First-principles data

At the DFT (PBE) level, trigonal InGaNAs in #156 shows a V/N of 19.7 A^3/atom.
At the PBE+D3(BJ) level, a sheet of trigonal PtPI in #156 (1 monolayer) (remark: doubtful) shows an electron affinity (EA) of 3.82 eV.
At the DFT (PBEsol) level, Fe substituting for Zn in ZnO in I4/mmm (under -0.8% of biaxial strain in the (001) plane, 12.5% Fe) shows a length of lattice vector a of 2.998 angstrom, a length of lattice vector c of 4.338 angstrom, a mean distance between the dopant and its 6 nearest neighbours of 2.133 angstrom and a relative change in mean atomic volume of 0.521 %.
According to r2SCAN meta-GGA, the (11-20) surface of TaVC in P3m1 (6.1 Å film) has a DOS within ~0.2 eV of E$_{F}$ of 0.900 states/eV per atom.
According to r2SCAN meta-GGA, neutral interstitial B in cubic yttrium hexaboride (YB$_{6}$) in #221 (periodic cell with 28 atoms) has a largest atomic shift in the host crystal of 0.558 angstrom.
According to PET-OMAD-S (machine-learned potential), orthorhombic bismuth(III) selenide has a V/N of 27.5 A^3/atom. When it is measured, the volume is 28.11 Å³/atom (diffraction).
According to SevenNet-l3i5 (machine-learned potential), rhombohedral FePdSi$_{4}$ in #166 has a lowest ω$_{opt}$(Γ) (< 0 if imaginary) of 90.15 cm⁻¹.
At the DFT (PBE) level, orthorhombic WMoCuAl$_{5}$ in #65 (+1.5% biaxial strain in the (110) plane, indexed on the ordered cell) shows a length of lattice vector a of 5.322 angstrom, a lattice parameter b of 5.423 angstrom and a length of lattice vector c of 8.416 angstrom.
According to DFT-LDA, InSc3O6 in R3 (remark: doubtful) has a directionally averaged hole effective mass (harmonic mean) of 2.133 m_0.
According to DFT-LDA, the rock salt scandium bismuthide(001) surface (film 5.9 angstroms in thickness) (remark: doubtful: it includes the strain energy of another functional's geometry) has an E$_{surf}$ of 0.66 J m-2.
According to DFT (PBEsol), a (110) film of gallium nitride (GaN) (ca. 10 Å thick, outermost gallium exchanged for aluminum) has an ionization potential (IP) of 5.59 eV.
At the DFT (PBE) level, the monoclinic ordered Ga$_{0.75}$Al$_{0.25}$As(010) surface in #8 (film 5.9 angstroms in thickness) (remark: doubtful: it includes the strain energy of another functional's geometry) shows an E$_{surf}$ of 0.56 J m-2.
According to DFT (PBE), As incorporated on the Ge sublattice (10-fold site) in tetragonal Ta$_{5}$Ge$_{3}$ in #140 (As doping level: 16.7%) has a DOS within ~0.4 eV of E$_{F}$ of 0.446 states/eV per atom.
According to DFT (PBEsol), the trigonal InGa$_{2}$PAs$_{2}$(11$\bar{2}$0) surface in #156 (film 6.1 angstroms in thickness) has an ionization potential (IP) of 5.14 eV.
According to rev-vdW-DF2, Sb incorporated on the Te sublattice (site 1 of 3) in trigonal MoVSeTe$_{3}$ in #156 (on 1 of 12 sublattice sites) has a substitutional energy of 1.09 eV.
According to r2SCAN meta-GGA, a sheet of trigonal InGaSeTe in #156 (2 monolayers) (remark: doubtful) has an electron affinity (EA) of 4.58 eV.
At the CHGNet 0.3.0 (machine-learned potential) level, the (100) surface plane of monoclinic tungsten diarsenide (WAs$_{2}$) in #12 (film 16.0 angstroms in thickness) shows an E$_{surf}$ of 0.65 J m-2.
According to HSE06@PBE, Sb incorporated on the Mg sublattice in rutile magnesium fluoride (-2.4% biaxial strain in the (001) plane, 1/8 doping) has a calculated maximum bandgap in the neighbourhood of the Fermi energy of 3.279 eV, a calculated E$_{gap}$ (HOMO-LUMO) of 1.872 eV, a net μ$_{spin}$ per cell of 1 Bohr magnetons and a maximum site-projected spin moment of 0.329 Bohr magnetons. Experiment gives undoped MgF2 (P42/mnm) an optical gap of 11.8 eV (single crystal).
At the PBE+D3(BJ) level, a sheet of TlGaSeTe in R3m (3 layers) shows a DOS within ~0.2 eV of E$_{F}$ of 0.092 states/eV per atom.
At the PW91 level, a neutral Li-on-Ga antisite in LiAg2Ga in Fm-3m (32-atom cell, from the pure elements) (remark: doubtful: it includes the strain energy of another functional's geometry) shows an E$_{form}$ of -0.10 eV.
According to DFT (PBEsol), orthorhombic InGaAsP in #24 has an average distance from P to its 4 nearest neighbors of 2.458 angstrom.
According to revPBE, the (110) surface of TiCo2Mn in Fm-3m (8.0 Å film) (remark: doubtful: it includes the strain energy of another functional's geometry) has an E$_{surf}$ of 2.21 J m-2.
At the PBE+D3(BJ) level, a sheet of Sb2S3 in C2/m (1 layer) shows an average nearest-neighbor distance of 2.502 angstrom, a height difference Δz between the highest and lowest atoms of 6.643 angstrom, a length of lattice vector a of 3.788 angstrom and a lattice parameter b of 13.98 angstrom.
At the r2SCAN meta-GGA level, rhombohedral NaNCO in #160 shows a V/N of 13.8 A^3/atom. As measured, it has a volume of 13.93 Å³/atom (diffraction).
According to DFT-LDA, the monoclinic CdBiS$_{2}$Br(010) surface in #12 (film 4.0 angstroms in thickness) (remark: doubtful: it includes the strain energy of another functional's geometry) has an E$_{surf}$ of 0.36 J m-2.
At the DFT (PBEsol) level, the (111) surface of Cu in Fm-3m (10.3 Å film) shows an E$_{surf}$ of 1.67 J m-2. In the lab, Cu (Fm-3m) shows a mean surface energy of 1.72 J/m² (solid at melting point).
At the r2SCAN meta-GGA level, the rhombohedral CuZnSe$_{2}$(11$\bar{2}$0) surface in #160 (film 5.8 angstroms in thickness) shows a DOS within ~0.2 eV of E$_{F}$ of 0.853 states/eV per atom.
According to DFT (PBEsol), neutral interstitial O in hexagonal ZrTaB$_{4}$ in #191 (periodic cell with 24 atoms) has a largest atomic shift in the host crystal of 0.220 angstrom.
According to DFT (PBEsol), tetragonal aluminum (Al) in #139 has a V/N of 16.2 A^3/atom. In the lab, Al (Fm-3m) shows a volume of 16.60 Å³/atom (diffraction).
According to DFT (PBEsol), the (100) surface of CoNi2Si6 in Immm (7.6 Å film) has an average nearest-neighbor distance of 2.305 angstrom, a film thickness (nucleus to nucleus) of 5.779 angstrom and a shortest nearest-neighbor distance of 2.260 angstrom.
At the DFT (PBEsol) level, the (001) surface of wilkmanite (Ni3Se4) in C2/m (5.3 Å film) shows an average nearest-neighbor distance of 2.208 angstrom, a film thickness (nucleus to nucleus) of 4.471 angstrom and a shortest nearest-neighbor distance of 2.166 angstrom.
At the DFT (PBEsol) level, a (110) film of CoFe (ca. 10 Å thick, outermost iron exchanged for hafnium) shows a DOS within ~0.2 eV of E$_{F}$ of 0.643 states/eV per atom, a spin polarization P close to the Fermi level of -11.03 % and a maximum site-projected spin moment of 2.788 Bohr magnetons.